Computed values

LiPdIn2 (Fm-3m) was studied in DFT-PBE, where its B$_{0}$ equals 68 GPa.
Within MACE-MPA-0 (machine-learned potential), W5Ge3Si7 (Fmm2) is found to have a B$_{0}$ of 260 GPa.
SrPbY$_{4}$O$_{8}$ (Amm2, #38) was studied in MACE-MPA-0 (machine-learned potential), where its B$_{0}$ equals 103 GPa.
zirconium diboride (ZrB$_{2}$) (P6/mmm, #191) (at the lattice parameters of TaB$_{2}$) was studied in DFT-PBE, where its B$_{0}$ equals 374 GPa. When unstrained ZrB2 (P6/mmm) is measured, the bulk modulus is 240.1 GPa (single crystal, 300 K, rectangular parallelepiped resonance).
Within PET-OMat-S+D3(BJ) (machine-learned potential), ZrPCl (P3m1, #156) is found to have a B$_{0}$ of 34 GPa.
Within DFT-PBEsol, AgCuAl (Imm2, #44) is found to have a B$_{0}$ of 129 GPa.
Within DFT-PBE, HgZnS$_{2}$ (P3m1, #156) is found to have a B$_{0}$ of 57 GPa.
rock-salt hafnium nitride was studied in PET-OMAD-S (machine-learned potential), where its B$_{0}$ equals 264 GPa. As measured, it has a bulk modulus of 306 GPa (rock salt).
Within PET-OMat-S (machine-learned potential), Ga$_{3}$InSb$_{4}$ (R3m, #160) is found to have a B$_{0}$ of 40 GPa.
Within SevenNet-0 (machine-learned potential), MgZn$_{2}$Se$_{3}$ (Pmm2, #25) is found to have a B$_{0}$ of 53 GPa.
Within PET-MAD-S 1.6 (machine-learned potential), HfV$_{2}$Nb$_{2}$N$_{5}$ (R3m, #160) is found to have a B$_{0}$ of 254 GPa.
Within PET-OMat-S (machine-learned potential), ScNi3 (Pm-3m) (on the lattice of ScPd3) is found to have a B$_{0}$ of 34 GPa.
WZ aluminum arsenide (at the lattice parameters of GaAs) was studied in GFN1-xTB (tight binding), where its B$_{0}$ equals 34 GPa. When unstrained AlAs (zincblende, F-43m) is measured, the bulk modulus is 77 GPa.
tetragonal palladium(II) oxide was studied in DFT-PBE, where its B$_{0}$ equals 158 GPa.
Within PBE+D3(BJ), GeSSe (P3m1, #156) is found to have a B$_{0}$ of 40 GPa.
copper indium sulfide (CuInS$_{2}$) (P6$_{3}$/mmc, #194) was studied in DFT-PBE, where its B$_{0}$ equals 57 GPa. When CuInS2 (I-42d) is measured, the bulk modulus is 75 GPa.
lead(II) sulfide (PbS) (P6$_{3}$/mmc, #194) (NiAs-type input structure) was studied in rev-vdW-DF2, where its B$_{0}$ equals 55 GPa. When PbS (Fm-3m) is measured, the bulk modulus is 58.6 GPa (295 K, Voigt-Reuss-Hill average of measured elastic constants).
cubic BaZrO3 (Pm-3m) (started as R3m) was studied in DFT-PBEsol, where its B$_{0}$ equals 163 GPa.
Ti$_{2}$N$_{2}$O (Cmc2$_{1}$, #36) was studied in MACE-MPA-0 (machine-learned potential), where its B$_{0}$ equals 70 GPa.
aluminum nitride (AlN) (P6$_{3}$/mmc, #194) was studied in PBEsol+D3, where its B$_{0}$ equals 248 GPa. When AlN (P63mc) is measured, the bulk modulus is 205 GPa.
PtAuSn8 (C222) was studied in DFT-PBE, where its B$_{0}$ equals 54 GPa.
B2 MgSc was studied in DFT-PBEsol, where its B$_{0}$ equals 52 GPa.
Within DFT-PBEsol, CSi$_{7}$ (Pmm2, #25) is found to have a B$_{0}$ of 106 GPa.
vanadium (V) (Im$\bar{3}$m, #229) was studied in DFT-PBEsol, where its B$_{0}$ equals 196 GPa. Measurements on it find a bulk modulus of 158 GPa.
Within PET-OMat-S (machine-learned potential), Zr$_{4}$ZnAlC$_{2}$ (P$\bar{6}$m2, #187) is found to have a B$_{0}$ of 108 GPa.
Within MACE-MPA-0 (machine-learned potential), ScIn$_{2}$AlN$_{4}$ (C2/m, #12) is found to have a B$_{0}$ of 187 GPa.
Within DFT-PBE, rock-salt niobium monocarbide is found to have a B$_{0}$ of 303 GPa. Experiment gives NbC (Fm-3m) a bulk modulus of 300 GPa (room-temperature experiment of Brown et al. 1966).
Within PET-OMAD-S (machine-learned potential), Al$_{2}$NP (P$\bar{4}$m2, #115) is found to have a B$_{0}$ of 123 GPa.
SMoO$_{6}$ (P4/mmm, #123) was studied in MACE-MPA-0 (machine-learned potential), where its B$_{0}$ equals 186 GPa.
FePtNi$_{2}$ (R$\bar{3}$m, #166) was studied in EAM (force field), where its B$_{0}$ equals 162 GPa.
Bi$_{2}$Sb$_{4}$SeTe$_{8}$ (Cm, #8) was studied in SevenNet-l3i5+D3(BJ) (machine-learned potential), where its B$_{0}$ equals 38 GPa.
HfSiC$_{2}$ (P6$_{3}$mc, #186) was studied in PET-MAD-S 1.6 (machine-learned potential), where its B$_{0}$ equals 161 GPa.